Calculated properties

At the MACE-MPA-0 (machine-learned potential) level, MgCdZn (Imma) shows a lowest optical phonon at the zone centre (negative if imaginary) of -29.57 cm⁻¹.

Experimentally, unstrained BiSBr (Pnma) has a highest zone-centre phonon of 286.7 cm⁻¹ (Raman spectroscopy). According to MACE-MPA-0+D3(BJ) (machine-learned potential), BiSBr (P2_1/m) ((100) in-plane biaxial strain of -0.8%) (remark: without LO-TO splitting) has a highest zone-center phonon frequency of 270 cm-1.